First-principles data

compound & space group & case & functional & remark & result & lab value \\
\hline
O$_9$Pb$_3$Sn$_2$Ti & Pm, No. 6 & - & HSE03 & - & calculated smallest direct gap 3.103 eV & - \\
rock-salt LiCl & Fm-3m & - & PBE+D3 & - & volume 16 Å³/atom & volume = 17.00 Å³/atom (diffraction) \\
O$_2$Sn & Fd$\bar{3}$m, No. 227 & - & GW (G0W0 from PBEsol) & - & calculated band gap 3.7 eV & O2Sn (rutile, P42/mnm): band gap = 3.8 eV (powder, UV-vis-NIR diffuse reflectance) \\
CdS$_3$SeZn$_3$ & Cm, No. 8 & -0.8% biaxial strain in the (001) plane & LDA & - & mean electron effective mass 0.12 m_e & - \\
ordered PbS$_{0.5}$Se$_{0.5}$ & P4/nmm, No. 129 & started as Pmn21 & rev-vdW-DF2 & - & volume 28 Å³/atom & - \\
As$_2$O$_6$Sr & P$\bar{3}$1m, No. 162 & on the lattice of CaAs2O6 & r2SCAN & - & bulk modulus 178 GPa & - \\
AgCd & P4/mmm, No. 123 & - & RPBE & - & calculated band gap 0.0 eV & AgCd (Pm-3m): band gap = 0 eV (metallic, no gap) \\
MoSe$_3$Y & P3m1, No. 156 & -1.5% uniaxial strain along [11-20] & PBE+D3(BJ) & - & net magnetic moment 0.2 μB/atom & - \\
AlBC$_2$Na$_2$ & P$\bar{6}$m2, No. 187 & at 6 GPa & LDA & doubtful & lowest optical phonon at the zone centre (negative if imaginary) 139.5 cm⁻¹ & - \\
MgN$_2$Sn & R3m, No. 160 & - & PBE & without LO-TO splitting & highest zone-center phonon frequency 649 cm-1 & - \\
rock-salt BaTe & Fm$\bar{3}$m, No. 225 & -4.5% uniaxial strain along [111] & B3PW91 & - & calculated band gap 2.2 eV & - \\
Li$_2$O & Pn$\bar{3}$m, No. 224 & - & HSEsol & - & calculated smallest direct gap 4.652 eV & - \\
AgFeMo2O8 & P2/c & - & r2SCAN & - & largest spin moment on one atom 4.100 μB & - \\
CrGaGeMn$_5$ & Amm2, No. 38 & +1.8% shear strain between [001] and [010] & MACE-MPA-0 (machine-learned potential) & doubtful: it relaxed to a cell whose proportions differ from the given one's by over 8% & energy relative to the unstrained cell 1.251 meV/atom; shear stress 1.803 GPa & - \\
2H β-GaSe & - & +1.6% biaxial strain in the (0001) plane, other dimensions held & HSEsol & - & calculated smallest direct gap 1.296 eV & unstrained GaSe (P63/mmc): smallest direct gap = 1.97 eV (powder, diffuse reflectance) \\
Co2FeAl & P4/mmm & - & MACE-MPA-0 (machine-learned potential) & - & volume 12 Å³/atom & - \\
Cl$_2$Cu$_2$Se & Pmmm, No. 47 & - & rev-vdW-DF2 & - & density 3.968 g/cm³; mean distance to the nearest neighbour 2.253 Å; lattice constant a 3.499 Å; lattice constant b 3.612 Å; lattice constant c 9.169 Å; mean distance from the Cl site to its 2 nearest neighbours 2.213 Å & - \\
GeHfO$_8$Zr$_2$ & P$\bar{4}$m2, No. 115 & at 5 GPa & PBE & - & calculated smallest direct gap 1.105 eV & - \\
ordered Ga$_{0.5}$Al$_{0.5}$N & R3m, No. 160 & - & PBE & without LO-TO splitting & highest zone-center phonon frequency 692 cm-1 & - \\
BaOSeSr & P4/mmm, No. 123 & at 2 GPa & vdW-DF-C09 & - & calculated band gap 1.7 eV & - \\
Al$_2$W$_3$ & C2/m, No. 12 & - & PBEsol & - & mean distance from the Al site to its 14 nearest neighbours 2.888 Å & - \\
HfN$_3$TiZr & P3m1, No. 156 & +3% biaxial strain in the (0001) plane, other dimensions held & PBEsol & - & density of states within about 0.2 eV of the Fermi level 0.364 states/eV per atom; energy relative to the unstrained cell 35.30 meV/atom; mean in-plane stress, positive in tension 16.68 GPa & - \\
E-phase NiSiTi & - & -2% biaxial strain in the (001) plane & PET-OMAD-S (machine-learned potential) & - & volume 12 Å³/atom & unstrained NiSiTi (Pnma): volume = 13.19 Å³/atom (diffraction) \\
CsV2P2 & I4/mmm & - & MACE-MPA-0 (machine-learned potential) & - & volume 22 Å³/atom & - \\
layered perovskite F$_4$K$_2$Ni & - & - & PBEsol & - & volume 15 Å³/atom & volume = 14.99 Å³/atom (diffraction) \\
Br$_{12}$PtRb$_4$Ti & P$\bar{3}$m1, No. 164 & - & PET-MAD-S 1.6+D3(BJ) (machine-learned potential) & without LO-TO splitting & highest zone-center phonon frequency 286 cm-1 & - \\
ordered Mg$_{0.25}$Zn$_{0.75}$O & Cm, No. 8 & - & rigid-ion Morse (force field) & - & volume 12 Å³/atom & - \\
Cu$_5$Pt & P4/mmm, No. 123 & - & PBE & - & volume 13 Å³/atom & - \\
B1 IK & - & -1.5% uniaxial strain along [110], other dimensions held & AM05 & - & calculated band gap 4.1 eV & unstrained IK (rocksalt, Fm-3m): band gap = 6.0 eV \\
CdMg$_2$O$_4$Zn & Amm2, No. 38 & - & PBE & - & formation energy -1.9 eV/atom & - \\
CuPt-ordered GaAs$_{0.5}$Sb$_{0.5}$ & - & -0.5% uniaxial strain along [0001] & PBEsol & - & mean transverse strain 0.106 % & - \\
CV & P6$_3$/mmc, No. 194 & started as wurtzite & LDA & - & formation energy -0.4 eV/atom & CV (B1, Fm-3m): formation enthalpy = -105.1 kJ/mol (298 K) \\